We ran PBEsol+D3(BJ) on ordered In0.5Ga0.5Sb [P3m1] and found that its average volume per atom is 30.4 A^3/atom.

We ran GFN1-xTB (tight binding) on CSn7 [P-43m] (-1.5% isotropic strain within the (001) plane) (remark: without LO-TO splitting) and found that its maximum zone-center phonon frequency (no LO-TO splitting) is 498 cm⁻¹.

When Ga2MnPt4Re [R-3m] is calculated with DFT (PBE), the magnetic moment per atom is 0.71 μ_B/atom.

When SrCaZr2O6 [P4/mmm] is calculated with DFT (PBE), the average electron effective mass is 0.50 m₀.

We ran WC on tetragonal O3W [P4/nmm] (+0.8% isotropic strain within the (001) plane) and found that its average volume per atom is 14.1 A^3/atom. Experiment gives unstrained O3W (P4/nmm) a volume of 13.83 Å³/atom (diffraction).

We ran DFT (PBEsol) on Ge3IrLa [I4mm] and found that its computed E_gap is 0.00 eV. Experiment gives it a band gap of 0 eV (a metal, no gap).

We ran rev-vdW-DF2 on B2CHgSi [Pmn21] and found that its average volume per atom is 13.8 A^3/atom.

We ran DFT (PBEsol) on TaAl5 [R-3c] (+2.25% uniaxial strain along [0001], other dimensions held) (remark: doubtful) and found that its strain-induced change in total energy is 6.620 meV per atom.

When ordered Zr0.5Ti0.5N [P4/mmm] (-0.5% isotropic strain within the (110) plane) is calculated with DFT (PBEsol), the length of lattice vector a is 3.115 Å, the c-axis length is 4.378 Å, the mass per unit volume is 6.532 g/cm³, the average nearest-neighbor distance is 2.189 Å, the minimum first-shell distance around Zr is 2.189 Å and the distance from zirconium to the furthest atom in its first coordination sphere is 2.210 Å.

When N2Zr3 [R-3c] (-0.5% isotropic strain within the (10-10) plane) is calculated with DFT (PBE), the density of states within about 0.2 eV of the Fermi energy is 0.408 states/eV per atom.

When Nb3V2N5 [C2/m] is calculated with PET-OMat-S (machine-learned potential) (remark: not the ground state; without LO-TO splitting), the maximum zone-center phonon frequency (no LO-TO splitting) is 577 cm⁻¹.

We ran DFT (PBEsol) on Al2Nb [I4/mmm] and found that its density of states within about 0.2 eV of the Fermi energy is 0.731 states/eV per atom and its mean carrier speed at the Fermi energy is 4.417 10⁵ m/s.